Cs2NaZnF6 in Fm-3m, +1% biaxial strain in the (111) plane
functional: r2SCAN meta-GGA
strain energy: 0.822 meV atom⁻¹
average in-plane stress (σxx + σyy)/2 (tensile > 0): 0.785 GPa

La2ScInO6 in P21/c, #14
functional: r2SCAN meta-GGA
V/N: 13.7 Å3/atom

TlSb2 in P6/mmm, #191, on the lattice of TlBi2
functional: r2SCAN meta-GGA
remark: doubtful
average Fermi velocity: 9.459 10⁵ m/s

Sn3Ge3SeS3Te2 in P1, #1, P1 order with 50% unlike pairs
functional: DFT (PBEsol)
V/N: 24.3 Å3/atom

LuAuAg in I4mm, #107
functional: r2SCAN meta-GGA
V/N: 19.9 Å3/atom

LaPtAuGa2 in P4/nmm, #129
functional: DFT-LDA
average DOS within approximately ±0.2 eV of the Fermi level: 0.537 states/eV per atom

Ca2IrZnC in P4/mmm
functional: DFT-LDA
remark: doubtful: it includes the strain energy of another functional's geometry
E_form: -0.22 eV/atom

CsH in Pm-3m, #221, +3% biaxial strain in the (111) plane
functional: DFT (PBEsol)
unit-cell edge length a: 3.781 angstrom
mass per unit volume: 4.121 g cm⁻³
average nearest-neighbor distance ⟨dNN⟩: 3.166 angstrom
minimum first-shell distance around H: 3.166 angstrom
largest H–ligand distance in the first coordination shell: 3.310 angstrom
ε⊥ (normal to the (111) plane): -2.008 %
expt.: unstrained CsH (Pm-3m): a = 3.82 Å (powder, 100 K); unstrained CsH (cubic, Fm-3m): density 3.42 g/cm³ (298 K)

C18H10Cl2O2Te2 in P-1, #2
functional: r²SCAN+D3(BJ)
E_form: -0.10 eV/atom

RuNi3Al4 in P4/mmm, #123
functional: PET-OMat-S (machine-learned potential)
bulk modulus B: 168 GPa

MnI2 in C2/m, #12, on the lattice of MnAt2
functional: MS1
theoretical Eg: 2.31 eV
expt.: MnI2 (P-3m1): band gap 4.4 eV (film, 1 layer, scanning tunnelling microscopy and spectroscopy)

Sc6TeO12 in R-3, #148, at 8 GPa
functional: TM
median energy of optical transitions: 8.402 eV

In2AgP in Cmcm, #63, on the lattice of Na2AgP
functional: DFT (PBEsol)
average nearest-neighbor distance ⟨dNN⟩: 2.724 angstrom
⟨d⟩ from the In site to its 15 NNs: 3.301 angstrom

Sc2SnSe in Cmcm, #63
functional: PET-MAD-S 1.6 (machine-learned potential)
VRH shear modulus G: 36.28 GPa
Hill-averaged Young's modulus: 93.11 GPa
Poisson's ratio (Hill): 0.283
aggregate compressional wave velocity VP: 4.740 km s⁻¹
shear sound speed (polycrystalline): 2.606 km s⁻¹
ΘD (elastic): 307.0 K

SrMg6Al2 in P4/mmm, #123
functional: TM
V/N: 23.6 Å3/atom

Co4Ga3Pb in P4/mmm, #123
functional: r2SCAN meta-GGA
average DOS within approximately ±0.2 eV of the Fermi level: 0.467 states/eV per atom
spin polarization around the Fermi energy: -15.45 %
largest atomic spin magnetic moment: 0.868 Bohr magnetons